First-principles data

Measurements on Ge (Fd-3m) find a longitudinal speed of sound of 5.41 km/s, a transverse speed of sound of 3.18 km/s (298 K, quasi-isotropic) and a Debye temperature of 362 K (below 4 K). We ran AM05 on diamond-cubic germanium [Fd-3m] and found that its vL is 5.01 km s⁻¹, its transverse speed of sound is 3.07 km s⁻¹ and its Debye temp. is 353 K.
When NiTa2O6 [P42/mnm] is calculated with BEEF-vdW, the vL is 5.92 km s⁻¹, the transverse speed of sound is 3.19 km s⁻¹ and the Debye temp. is 457 K.
As measured, Al (Fm-3m) has a longitudinal speed of sound of 6.42 km/s (298 K), a transverse speed of sound of 3040 m/s, or 3.04 km/s (298 K, rolled) and a Debye temperature of 398 K (calorimetric, fitted to heat capacity curve). When cubic aluminum [Fm-3m] is calculated with vdW-DF2, the vL is 5.70 km s⁻¹, the transverse speed of sound is 2.71 km s⁻¹ and the Debye temp. is 353 K.
In experiments on Ti2AlC (P63/mmc), the longitudinal speed of sound is 8500 m/s (211 MAX phase) and the Debye temperature is 732 K (polycrystal, from elastic constants, ultrasonic speeds of sound). When H-phase Ti₂AlC is calculated with r2SCAN meta-GGA, the vL is 8.80 km s⁻¹ and the Debye temp. is 755 K.
In the lab, ZrRh3 (Pm-3m) shows a Debye temperature of 436 K (calorimetric). We ran DFT (PBE) on L12 ZrRh3 [Pm-3m] and found that its vL is 5.81 km s⁻¹, its transverse speed of sound is 3.24 km s⁻¹ and its Debye temp. is 428 K.
Measurements on NaF (Fm-3m) find a longitudinal speed of sound of 5.66 km/s (rock salt, polycrystal), a transverse speed of sound of 3.323 km/s (NaCl structure, polycrystal, derived from elastic constants and density, VRH average) and a Debye temperature of 474.5 K (NaCl structure, from elastic constants). When rock-salt NaF [Fm-3m] is calculated with vdW-DF-cx, the vL is 5.60 km s⁻¹, the transverse speed of sound is 3.38 km s⁻¹ and the Debye temp. is 474 K.
When Ba6Ge25 (P4132) is measured, the Debye temperature is 240 K (type-IX clathrate, heat capacity). We ran DFT (PBE) on Ba6Ge25 [P4132] and found that its vL is 3.47 km s⁻¹, its transverse speed of sound is 1.94 km s⁻¹ and its Debye temp. is 216 K.
Experiment gives Cu3Au (Pm-3m) a Debye temperature of 285 K (calorimetric, low-temperature limit). We ran RPBE on L12 Cu₃Au [Pm-3m] and found that its vL is 3.94 km s⁻¹, its transverse speed of sound is 1.88 km s⁻¹ and its Debye temp. is 259 K.
In the lab, In (I4/mmm) shows a longitudinal speed of sound of 2460 m/s (A6 (tetragonal)), a transverse speed of sound of 710 m/s (A6 (tetragonal)) and a Debye temperature of 109 K (tetragonal, approximate). We ran DFT (PBE) on In [I4/mmm] and found that its vL is 2.45 km s⁻¹, its transverse speed of sound is 0.784 km s⁻¹ and its Debye temp. is 87.1 K.
In the lab, AgCl (Fm-3m) shows a longitudinal speed of sound of 3.132 km/s (rock salt, 293 K, Hill average of single-crystal constants, ultrasonic pulse), a transverse speed of sound of 1.194 km/s (rock salt, 293 K, Hill average of single-crystal constants, ultrasonic pulse) and a Debye temperature of 183 K. We ran rev-vdW-DF2 on rock-salt silver(I) chloride [Fm-3m] and found that its vL is 3.28 km s⁻¹, its transverse speed of sound is 1.19 km s⁻¹ and its Debye temp. is 142 K.
When TiRh (phase not stated) is measured, the Debye temperature is 383 K (calorimetric). We ran rVV10 on tetragonal TiRh and found that its vL is 5.54 km s⁻¹, its transverse speed of sound is 2.43 km s⁻¹ and its Debye temp. is 329 K.
Experiment gives Fe3O4 (Fd-3m) a longitudinal speed of sound of 7400 m/s (magnetite, average over directions), a transverse speed of sound of 3407 m/s (magnetite, inverse spinel, single crystal, isotropic average from single-crystal constants, GHz ultrasonic interferometry) and a Debye temperature of 548 K (298 K, IR absorption). We ran DFT (PBE) on cubic ferroferric oxide and found that its vL is 6.82 km s⁻¹, its transverse speed of sound is 3.23 km s⁻¹ and its Debye temp. is 494 K.